Computed values

crystal; space group; case; method; remark; result; lab value
ZrNbSiGe; Pmmm; +1% biaxial strain in the (100) plane; PET-OMat-S (machine-learned potential); -; volume per atom 18 A^3/atom; -
stannite Cu2HgGeS4; I-42m; +2% uniaxial strain along [100]; HSE06 hybrid DFT; -; calculated band gap Eg 1.1 eV; unstrained Cu2HgGeS4 (high-temperature orthorhombic, Pmn21): band gap 1.6 eV
C56H62Sn2; P-1; -; DFT-LDA; -; hole effective mass (harmonic mean over directions) 0.821 m₀; -
GaBN2; P-4m2; -; PET-MAD-S 1.6+D3(BJ) (machine-learned potential); -; volume per atom 8 A^3/atom; -
B5N4As; Imm2; -; WC; -; density of states within about 0.2 eV of the Fermi energy 0.022 states/eV per atom; -
SnTe; Pnma; -; WC; doubtful: it includes the strain energy of another functional's geometry; relative energy E_rel vs. the NiAs-type polymorph -21.43 meV atom⁻¹; -
iron nickel telluride (FeNiTe); P-3m1; -; HSE06+D3(BJ); -; "density of states within about 0.2 eV of the Fermi energy 0.293 states/eV per atom; degree of spin polarisation around EF -3.50 %; largest on-site spin moment 3.069 μ_B"; -
Te2SeSO8; Cm; -0.5% uniaxial strain along [010]; r2SCAN meta-GGA; -; "maximum first-shell bond length around oxygen 2.054 Å; average transverse strain 0.109 %"; -
beta-NaFeO2-type zinc germanium dinitride; -; -; RS-DDH; -; calculated band gap Eg 3.3 eV; band gap 3.3 eV (orthorhombic)
zirconium selenide (Zr3Se); Cmcm; +4.5% uniaxial strain along [010], other dimensions held; r2SCAN meta-GGA; -; "density of states within about 0.2 eV of the Fermi energy 0.713 states/eV per atom; strain energy Es 24.01 meV atom⁻¹; uniaxial normal stress (compression negative) 7.552 GPa"; -
Sr4AuIn3 intermetallic; Pmm2; -; HSE06 hybrid DFT; -; calculated band gap Eg 0.0 eV; -
indium(III) fluoride; R-3c; -1.5% biaxial strain in the (0001) plane; PET-OMat-S (machine-learned potential); -; volume per atom 16 A^3/atom; unstrained InF3 (R-3c): volume 15.19 Å³/atom (diffraction)
AgCuZnSnTe4; C2; -; r2SCAN meta-GGA; -; volume per atom 30 A^3/atom; -
infinite-layer GdNiO2; -; at 4 GPa; PBEsol+U; -; net magnetization 1.7 μB per atom; -
CdPb4S4Se; R3m; -; r2SCAN meta-GGA; -; volume per atom 26 A^3/atom; -
barium zinc oxide; P3121; -1.6% biaxial strain in the (10-10) plane; PET-MAD-S 1.6 (machine-learned potential); -; "strain energy Es 3.382 meV atom⁻¹; mean in-plane stress σ∥ (positive = tensile) -2.025 GPa"; -
RbCuGeF6; P312; -; BEEF-vdW; without LO-TO splitting; highest optical phonon frequency at Γ 538 cm^-1; -
Al5As4P; I-4; -; PBEsol+D3(BJ); -; hole effective mass (harmonic mean over directions) 0.257 m₀; -
PuSe; Pm-3m; -; DFT (PBEsol); without LO-TO splitting; highest optical phonon frequency at Γ 125 cm^-1; -
Pd7Al3 intermetallic; C2/m; -1.6% biaxial strain in the (010) plane; r²SCAN+SOC; -; density of states within about 0.2 eV of the Fermi energy 0.293 states/eV per atom; -
Sc2Sb4O8BrCl; I4/mmm; -; SevenNet-l3i5 (machine-learned potential); without LO-TO splitting; highest optical phonon frequency at Γ 544 cm^-1; -
C2HgN2Se2; C2/m; at 1 GPa; HSE06+D3; -; calculated band gap Eg 2.9 eV; -
silver zinc niobium oxide (AgZnNbO4); C2; C2 order; MACE-MPA-0 (machine-learned potential); -; "polycrystalline shear wave velocity 2.334 km/s; Debye temperature from elastic constants 326.8 K"; -
Sr2Au4AgSn3 intermetallic; P-4m2; -; HSE06 hybrid DFT; -; formation energy -0.5 eV atom⁻¹; -